DFT results

* hexagonal ordered VS1.5Se0.5 (P-6m2, #187), P-6m2 order with 15% unlike pairs: PBE+D3(BJ) volume 17 Å³/atom
* zinc-blende GaAs: PBEsol volume 23 Å³/atom; vs measured: volume 22.59 Å³/atom (diffraction)
* orthorhombic intermetallic TiTaAl4 (Imma, #74): PBEsol volume 16 Å³/atom
* Sr2PtPd3As4 (Cm), +1.2% biaxial strain in the (001) plane: PET-MAD-S 1.6 (machine-learned potential) volume 20 Å³/atom
* CoNi2Cu4 (Imm2), +0.75% uniaxial strain along [010]: MACE-MPA-0 (machine-learned potential) volume 12 Å³/atom
* NiSb2 (Pnnm): CHGNet 0.3.0 (machine-learned potential) volume 22 Å³/atom; vs measured: volume 19.00 Å³/atom (diffraction)
* orthorhombic intermetallic AgCuNiSn (Pmm2, #25): PET-OMat-S (machine-learned potential) (remark: doubtful: it relaxed to a cell whose proportions differ from the given one's by over 8%) volume 16 Å³/atom
* monoclinic intermetallic AgCuAl3 (Cm, #8), +1.6% uniaxial strain along [100]: r2SCAN volume 15 Å³/atom
* orthorhombic ZrHf2SiSe8 (Amm2, #38), at 1 GPa: PET-MAD-S 1.6+D3(BJ) (machine-learned potential) volume 25 Å³/atom
* Ce3ZrO8 (P4/mmm), started as P4/mmm: SevenNet-0+D3(BJ) (machine-learned potential) volume 13 Å³/atom
* cubic intermetallic Li2PbIn (Fm-3m, #225): PBEsol+D3(BJ) volume 19 Å³/atom
* bcc Sr: MACE-MPA-0 (machine-learned potential) volume 54 Å³/atom; vs measured: Sr (Fm-3m): volume 56.32 Å³/atom (diffraction)
* monoclinic ordered Si0.5Sn0.5 (Cm, #8), +1.5% biaxial strain in the (001) plane: PET-OMAD-S (machine-learned potential) volume 27 Å³/atom
* tetragonal TiTaO4 (titanium tantalum oxide) (I41md, #109): PBEsol volume 11 Å³/atom
* Sc2GaAlS6 (R3): PBE volume 20 Å³/atom
* CsLuScCAs (P42mc): PBEsol volume 30 Å³/atom